Computed values

formula & symmetry & system & method & remark & result & experimental value \\
\hline
ScAuIn & - & (11-20) film, about 9 Å thick, with Ga for the outermost In & LDA & - & density of states within about 0.2 eV of the Fermi energy 1.024 states/eV per atom & - \\
tetragonal Ba$_{2}$AgZn$_{4}$Al$_{3}$ & #115 & - & r²SCAN & - & density of states within about 0.4 eV of the Fermi energy 0.476 states/eV per atom & - \\
tetragonal PbSn$_{4}$SeTe$_{4}$ & #139 & - & SevenNet-0 (machine-learned potential) & - & elastic tensor component C$_{44}$ 10.07 GPa; Poisson's ratio (Voigt–Reuss–Hill average) 0.269; isotropic aggregate V$_{P}$ 3.146 km s⁻¹; polycrystalline transverse sound velocity 1.770 km s⁻¹; Debye temperature (elastic) 184.0 K & Pb0.2Sn0.8Se0.2Te0.8 (alloy, Fm-3m): Debye temperature = 190.5 K (from elastic constants, from measured sound speeds) \\
Nb3Au2 & I4/mmm & Zn substituting for Au, 1 in 10 & PBEsol & - & density of states within about 0.4 eV of the Fermi energy 0.620 states/eV per atom & - \\
HfTa4Nb5 & P4/mmm & (101) surface, 12.9 Å film & r2SCAN+SOC & - & density of states within about 0.2 eV of the Fermi energy 1.184 states/eV per atom & - \\
monoclinic Hf$_{4}$NiGe$_{4}$(110) surface & #12 & film thickness 10.4 Å & PET-OMat-S (machine-learned potential) & - & surface formation energy 1.88 J m⁻² & - \\
tetragonal La$_{3}$Ni$_{2}$N$_{3}$Sb$_{2}$ & #139 & - & r²SCAN & - & a-axis lattice constant 3.940 Å; c 23.61 Å; calculated density 7.427 g/cm3; mean NN distance 2.325 Å; mean nearest-neighbour distance of Sb 2.096 Å & - \\
MgCdZn2O4 & I-4m2 & (100) surface, 6.6 Å film & r2SCAN+D3(BJ) & - & computed bandgap energy 1.09 eV & - \\
monoclinic CsHgBrI$_{2}$(001) surface & #11 & film thickness 8.2 Å & PBEsol & - & surface formation energy 0.05 J m⁻² & - \\
rhombohedral TiZrTaSe$_{6}$ & #146 & 2D slab, 2 monolayers & rVV10 & - & density of states within about 0.2 eV of the Fermi energy 0.478 states/eV per atom & - \\
orthorhombic Ca$_{2}$CoCuN$_{2}$ & #47 & $\mathrm{Ir_{Co}}$, 1 of 4 replaced & PBE0 & - & computed largest gap near E$_{F}$ 1.750 eV; computed energy of the lowest unoccupied state relative to the highest occupied state 1.750 eV; net spin magnetisation per cell 0.000 Bohr magnetons; largest local magnetic moment (spin contribution) 1.763 Bohr magnetons & - \\
MgAu5Ag2 & C2/m & - & HSE06 & - & density of states within about 0.4 eV of the Fermi energy 0.237 states/eV per atom & - \\
tetragonal Na$_{2}$CdSiSe$_{4}$(100) surface & #82 & film thickness 6.7 Å & HSEsol & - & ionization potential 6.15 eV & - \\
tetragonal Ti$_{2}$Ir$_{2}$Sn & #127 & neutral $\mathrm{V_{Ti}}$, 30-site supercell, all Δμ = 0 relative to the elemental phases & HSE06 & doubtful: it includes the strain energy of another functional's geometry & formation enthalpy 4.60 eV & - \\
SrCa2N2 & P-3m1 & (11-20) surface, 9.8 Å film & r2SCAN+rVV10 & - & surface formation energy 1.26 J m⁻² & - \\
hexagonal Sc$_{3}$Hf$_{3}$MnTe$_{2}$ & #189 & - & SCAN+rVV10 & - & density of states within about 0.4 eV of the Fermi energy 0.740 states/eV per atom; spin polarization ratio near the Fermi energy -1.45 %; largest local magnetic moment (spin contribution) 2.081 Bohr magnetons & - \\